Simulation summary

orthorhombic TaW₇ [Immm] by GFN1-xTB (tight binding) => average volume per atom 16.7 Å^3/atom
Ca2V3O8 [C2/m], +0.75% biaxial strain in the (001) plane by DFT-HSE06 => average volume per atom 12.1 Å^3/atom
La2Ti2SiO9 [C2/m] by DFT-PBEsol => average volume per atom 12.3 Å^3/atom; vs expt.: volume 12.42 Å³/atom (diffraction)
chalcopyrite CuAlTe₂, -1.6% [100] uniaxial strain by PET-OMat-S (machine-learned potential) => average volume per atom 27.9 Å^3/atom
monoclinic CaZrTi₂O₇ [C2] by DFT-PBEsol => average volume per atom 13.9 Å^3/atom
Nb12InAl3 [Pmmm] by DFT-PBEsol => average volume per atom 17.3 Å^3/atom
monoclinic C₆H₂₁GaN₃P [Cc] by PET-OMAD-S+D3(BJ) (machine-learned potential) => average volume per atom 8.6 Å^3/atom
hexagonal HgI [P6₃mc], at a pressure of 0.5 GPa by rev-vdW-DF2 => average volume per atom 37.9 Å^3/atom; vs expt.: HgI (I4/mmm) at ambient pressure: volume 35.39 Å³/atom (diffraction)
orthorhombic Cu₃MnSe₂S₂ [Cmm2] by DFT-r2SCAN => average volume per atom 20.7 Å^3/atom
GaB4N2P3 [R3m] by rev-vdW-DF2 => average volume per atom 10.9 Å^3/atom
monoclinic ZnSb₂O₆ [C2/m] by DFT-PBEsol => average volume per atom 12.3 Å^3/atom; vs expt.: ZnSb2O6 (P42/mnm): volume 11.19 Å³/atom (diffraction)
GeI3F [Pnma], at 4.5 GPa by rVV10 => average volume per atom 29.5 Å^3/atom
orthorhombic LaHfNO₂ [Pmma], at a pressure of 5 GPa by MACE-MPA-0+D3(BJ) (machine-learned potential) => average volume per atom 13.5 Å^3/atom
orthorhombic Ba₂AuN [Cmcm] by MACE-MPA-0 (machine-learned potential) => average volume per atom 28.6 Å^3/atom
hexagonal Ca₂PdCuP₂ [P6̄m2] by SCAN => average volume per atom 19.0 Å^3/atom
NiRuCu3 [Imm2] by DFT-r2SCAN => average volume per atom 11.7 Å^3/atom
monoclinic AgH₄C₂N₃O₂ [P2₁/c] by rVV10 => average volume per atom 10.9 Å^3/atom
monoclinic W₂MoAl₇Co [Cm] by r2SCAN+rVV10 => average volume per atom 14.4 Å^3/atom
rhombohedral RbSbTe₂ [R3m] by DFT-PBEsol => average volume per atom 36.5 Å^3/atom
Mn2AlZn [P4/mmm] by DFT (LDA) => average volume per atom 12.2 Å^3/atom
Ag4In4Se5S3 [P1], +2% biaxial strain in the (001) plane by PET-OMat-S (machine-learned potential) => average volume per atom 28.0 Å^3/atom
cubic double perovskite Ba₂YNbO₆, +0.8% (001) biaxial strain by DFT-PBEsol => average volume per atom 15.0 Å^3/atom; vs expt.: unstrained Ba2YNbO6 (Fm-3m): volume 14.99 Å³/atom (diffraction)
orthorhombic Ti₃Rh₅Al₄ [Pmm2] by DFT-PBEsol => average volume per atom 14.3 Å^3/atom
rhombohedral Ca₂MnBr₆ [R3̄] by r2SCAN+rVV10 => average volume per atom 30.3 Å^3/atom
orthorhombic AlIn₂Sb₃ [Imm2], +2% [100] uniaxial strain by DFT-r2SCAN => average volume per atom 27.3 Å^3/atom
anti-K2NiF4-type Ca₄As₂O by DFT-r2SCAN => average volume per atom 22.8 Å^3/atom
RbAlSbH [P63mc] by DFT-PBEsol => average volume per atom 27.0 Å^3/atom
orthorhombic CO₂ [Pbcn], at a pressure of 4 GPa by vdW-DF3-opt2 => average volume per atom 11.4 Å^3/atom; vs expt.: CO2 (Pa-3) at ambient pressure: volume 14.82 Å³/atom (150 K, diffraction)
orthorhombic K₈NaLi₃Sb₄ [Imm2] by PET-MAD-S 1.6 (machine-learned potential) => average volume per atom 35.3 Å^3/atom
orthorhombic PbZrO₃, +2% (001) biaxial strain by DFT-PBEsol => average volume per atom 14.5 Å^3/atom; vs expt.: unstrained PbZrO3 (Pbam): volume 14.27 Å³/atom (100 K, diffraction)
Fe3PtNi4 [Pmmm], +0.5% uniaxial strain along [100] by EAM (force field) => average volume per atom 11.3 Å^3/atom
orthorhombic GaAlO₃ [Cmcm] by SevenNet-0 (machine-learned potential) => average volume per atom 9.0 Å^3/atom